Simulation summary

Calculations on Al3GaSb2Bi2 (Fmm2) (-2% uniaxial strain along [010]) with HLE16 (remark: doubtful: the gap is so narrow that the bands may be crossed or inverted) yield a theoretical band gap of 0.05 eV.
Calculations on VMoN (P4/nmm, no. 129) (on the lattice of NbMoN) with MS-B86bl yield a theoretical band gap of 0.00 eV.
With HISS, we obtain for rhombohedral LaAlO3 (R-3c) (+1.6% uniaxial strain along [0001]) a theoretical band gap of 6.03 eV. Experimentally, unstrained LaAlO3 (perovskite, R-3c) has a band gap of 5.6 eV.
With HSE, we obtain for Sn₃Pb₂Si₃ (P3m1, no. 156) a theoretical band gap of 0.00 eV.
Calculations on RhAs₂ (P2₁/c, no. 14) with GW (G0W0@HSE06) yield a theoretical band gap of 1.05 eV. In experiments on it, the optical gap is 1.15 eV (300 K, direct).
With HSE, we obtain for CdZn7Se2Te6 (Pmm2) (+1.6% biaxial strain in the (010) plane) a theoretical band gap of 1.76 eV.
With optB88-vdW, we obtain for MgGeN2 (I-42d) (at 9 GPa) a theoretical band gap of 3.03 eV. When MgGeN2 (Pna21) is measured, the band gap is 4.28 eV (film, optical transmittance).
Calculations on MnNi₃Ga₂ (P3̄m1, no. 164) with PBEsol+SOC yield a theoretical band gap of 0.00 eV.
Calculations on GaAl₄P₅ (I4̄, no. 82) (-0.5% biaxial strain in the (110) plane) with PBEsol+SOC yield a theoretical band gap of 1.40 eV.
With r²SCAN, we obtain for AgZn₂InO₄ (I4̄2m, no. 121) (remark: doubtful: the gap is so narrow that the bands may be crossed or inverted) a theoretical band gap of 0.08 eV.
With HSE06+D3(BJ), we obtain for PtS₂ (R3̄m, no. 166) a theoretical band gap of 1.18 eV. Experiment gives PtS2 (P-3m1) a band gap of 0.95 eV (layer-type structure).
With HSE, we obtain for Pb₃ZnSeTe₃ (Amm2, no. 38) a theoretical band gap of 1.19 eV.
With r²SCAN+D3(BJ), we obtain for Ti₃InC (Cmmm, no. 65) (on the lattice of Ti3InN) a theoretical band gap of 0.00 eV.
Calculations on In₃Al₂P₂Sb₃ (R3m, no. 160) (+1.5% biaxial strain in the (0001) plane) with r²SCAN (remark: doubtful: the gap is so narrow that the bands may be crossed or inverted) yield a theoretical band gap of 0.04 eV.
Calculations on Cu₂InAlTeSe₃ (P1, no. 1) with PBEsol+D3(BJ) yield a theoretical band gap of 0.27 eV.
Calculations on N₄IBr₃Cl₄ (P1̄, no. 2) with HSE06+D3(BJ) yield a theoretical band gap of 2.85 eV.
Calculations on CaMnSi2O6 (R-3) with HSE yield a theoretical band gap of 3.46 eV.
Calculations on B20 MnSi (P213) (+1.5% biaxial strain in the (001) plane) with GGA-PBEsol yield a theoretical band gap of 0.00 eV. Experiment gives unstrained MnSi (P213) a band gap of 0 eV (a metal, no gap).
Calculations on Mg3InGe8 (R-3m) with WC yield a theoretical band gap of 0.00 eV.
With rVV10, we obtain for SnO (Pca21) (at 2 GPa) a theoretical band gap of 1.63 eV. In experiments on SnO (P4/nmm) at ambient pressure, the band gap is 0.7 eV.
With HSE, we obtain for LiHg₂BSe₄ (I4̄, no. 82) a theoretical band gap of 1.64 eV.
Calculations on Bi₂VSbO₈ (I4̄, no. 82) with HSE yield a theoretical band gap of 3.57 eV.
Calculations on LuRuIn₅ (P4/mmm, no. 123) (on the lattice of LaRuIn5) with MS1 yield a theoretical band gap of 0.00 eV.
Calculations on Pt5IrSi3 (Amm2) with LDA yield a theoretical band gap of 0.00 eV.